Computed values

With PET-OMat-S (machine-learned potential), we obtain for TiRu2NiSi2 (space group P4mm) an average volume per atom of 12.9 Å³/atom.
Calculations on Zr2Ru3NiGe3 (space group Amm2) with MS1 yield an average volume per atom of 15.4 Å³/atom.
Calculations on AlBN2 (space group P3m1, #156) with WC yield an average volume per atom of 8.3 Å³/atom.
Calculations on LiSrAs (space group Pnma, #62) with PET-OMAD-S (machine-learned potential) yield an average volume per atom of 22.5 Å³/atom. In experiments on it, the volume is 23.13 Å³/atom (295 K, diffraction).
With PBEsol, we obtain for Yb2GdIn3 (space group P-3m1, #164) an average volume per atom of 26.0 Å³/atom.
With PBEsol, we obtain for Hf3TaMn4 (space group P4/mmm, #123) an average volume per atom of 14.8 Å³/atom.
With PBEsol, we obtain for CaNi2P4 (space group Fddd, #70) an average volume per atom of 15.9 Å³/atom.
With PBEsol, we obtain for Hf3TaSiC (space group Aem2, #39) an average volume per atom of 15.7 Å³/atom.